[r²SCAN] AlSb (space group F-43m), (111) surface, 21.4 Å slab, relaxed in the 1×1 cell, cut between atomic planes 2.67 Å apart, with Al outermost on one side and Sb on the other (remark: the clean faces are a reconstruction, which may need heat to form; may depend on the slab's thickness): work function (on the side cut with Al outermost) = 4.20 eV, work function (on the side cut with Sb outermost) = 5.00 eV
[LDA on rescaled PBEsol geometries] Pt (platinum) (space group #225), (331) slab, non-reconstructed, misoriented from the (111) plane (remark: not checked against measurements): work function = 5.77 eV [experimental value: work function 5.12 eV ((331) face)]
[GGA-PBEsol] Al(111) surface alloy with 25 at.% Cu in the outermost layer (remark: the added element's arrangement is assumed): work function = 4.08 eV
[LDA on rescaled PBEsol geometries] TiN (space group Fm-3m), (112) surface, unreconstructed, vicinal to Ti-ended (111), second lowest-energy edge termination in PBEsol at midway chemical potentials, whose least coordinated atom is Ti with 3 neighbours, with 0.33 more N atoms per period than the crystal and its terraces would have (remark: not checked against measurements): work function = 4.11 eV [experimental value: TiN (Fm-3m): work function 4.6 eV]